DFT results

tetragonal RbKBrI in P4/mmm, No. 123, (110) plane strained biaxially by +1.6% by GW (G0W0@LDA) => theoretical bandgap 6.30 eV
trigonal In3Al3As2Sb4 in P3m1, No. 156, at the lattice parameters of Ga3Al3As2Sb4 by HSE06 hybrid DFT => theoretical bandgap 0.52 eV
orthorhombic antiperovskite Ba3GeO, [001]–[100] shear strain: +1.2% by evGW0@PBEsol => theoretical bandgap 0.42 eV; vs observed: Ba3GeO (Pnma): optical gap = 0.58 eV (at an unstated temperature, by diffuse reflectance, on a polycrystal)
tetragonal Cr2FeGaN in P4/mmm, No. 123 by PBEsol+DMFT => largest paramagnetic-state d-shell local moment at long times 1.838 μB, maximum instantaneous local moment of a d shell 2.703 μB, mass enhancement factor 4.098
tetragonal TiRhCoIn in I-4m2, No. 119 by PET-OMat-S (machine-learned potential) => isotropic shear modulus μ (Hill approximation) 52.92 GPa, Young's modulus (Voigt–Reuss–Hill average) 143.1 GPa, polycrystalline Poisson's ratio ν (Hill average) 0.352, longitudinal wave velocity of the polycrystalline aggregate 5.098 km s⁻¹, transverse sound velocity vt of the polycrystalline aggregate 2.436 km s⁻¹, Debye characteristic temperature from elastic data 329.9 K
rhombohedral caustic potash in R3m, No. 160 by GGA-PBEsol => atomic volume 14.6 Å^3/atom; vs observed: KOH (P21/c): volume = 14.04 Å³/atom (diffraction)
monoclinic Ga4Al2AsSb5 in C2, No. 5, (001) plane strained biaxially by +0.5% by r2SCAN meta-GGA => atomic volume 28.1 Å^3/atom
monoclinic Ga5AlN2As4 in Cm, No. 8, uniaxial strain ∥ [001]: -1.5% by MS-B86bl (remark: doubtful: the average over energy may be far from the value at the Fermi level itself, and can even change the other way) => DOS near EF (about ±0.4 eV) 0.031 states/eV per atom
Hf2In2C in R-3m by r2SCAN meta-GGA => lattice parameter a 3.330 Å, c-axis lattice parameter 30.35 Å, density ρ 10.23 g/cm3, nearest-neighbor distance averaged over all atoms 2.481 Å, shortest In nearest-neighbour distance 2.798 Å, maximum first-shell In–neighbour separation r_max 3.330 Å
y-YDS, (001) plane strained biaxially by +2% by GLLB-SC => theoretical Eg^dir 9.140 eV
VSnS3Se in Pm by PBEsol+DMFT => largest paramagnetic-state d-shell local moment at long times 0.848 μB, maximum instantaneous local moment of a d shell 1.918 μB, mass enhancement factor 1.718
monoclinic Pd3RhNi in Cm, No. 8 by GGA-PBEsol => DOS near EF (about ±0.2 eV) 1.638 states/eV per atom, near-EF spin polarization -12.86 %, largest atomic spin magnetic moment 0.836 μB
hexagonal scandium monophosphide in P-6m2, No. 187, uniaxial strain ∥ [11-20]: +1.5% by CHGNet 0.3.0 (machine-learned potential) => atomic volume 20.0 Å^3/atom; vs observed: unstrained ScP (Fm-3m): volume = 18.74 Å³/atom (diffraction)
orthorhombic Fe2AlGe in Fmm2, No. 42, AFM, alternating (001) planes by r2SCAN meta-GGA => DOS near EF (about ±0.4 eV) 0.770 states/eV per atom, largest atomic spin magnetic moment 0.225 μB
trigonal AgCu8 in P-31m, No. 162, uniaxial strain ∥ [1-100]: +1% by r2SCAN meta-GGA => atomic volume 12.2 Å^3/atom
trigonal CaSmPd2As2 in P-3m1, No. 164 by PBEsol+SOC => DOS near EF (about ±0.2 eV) 1.516 states/eV per atom, largest atomic spin magnetic moment 5.266 μB, largest orbital moment magnitude on any atom 1.865 μB
orthorhombic CaEuFe4Si4 in Cmmm, No. 65, (010) plane strained biaxially by -2% by SCAN+rVV10 => total magnetic moment per atom 1.14 Bohr magnetons per atom
tetragonal Cr2Co5Ni in I4/mmm, No. 139 by r2SCAN meta-GGA => enthalpy of formation 0.24 eV/atom
tetragonal NbAl8 in I4/mmm, No. 139 by optPBE-vdW => lowest q = 0 optical phonon frequency ν_opt (minus sign if imaginary) 87.04 cm^-1
Hf5C4N in Immm by r²SCAN+D3(BJ)-ATM => enthalpy of formation -1.37 eV/atom
Y3Fe5O12 garnet by HSE06 hybrid DFT (remark: doubtful: the run may have ended in a false, metastable or unconverged electronic or spin state) => total magnetic moment per atom 0.85 Bohr magnetons per atom; vs observed: saturation moment per atom = 0.248 μB (garnet, spontaneous moment extrapolated to 0 K)
trigonal Ti2Si2MoC5 in P3m1, No. 156, P3m1 atomic arrangement with 12% mixed pairs by HSE12 => theoretical bandgap 0.00 eV
trigonal In3Al2BSb6 in P3m1, No. 156 by HSE06 hybrid DFT (remark: doubtful: it includes the strain energy of another functional's geometry) => enthalpy of formation 0.00 eV/atom
CaTe2O5 in C2/c by MACE-MPA-0+D3(BJ) (machine-learned potential) => isotropic shear modulus μ (Hill approximation) 21.15 GPa, Young's modulus (Voigt–Reuss–Hill average) 54.90 GPa, polycrystalline Poisson's ratio ν (Hill average) 0.298, longitudinal wave velocity of the polycrystalline aggregate 3.949 km s⁻¹, transverse sound velocity vt of the polycrystalline aggregate 2.118 km s⁻¹, Debye characteristic temperature from elastic data 276.5 K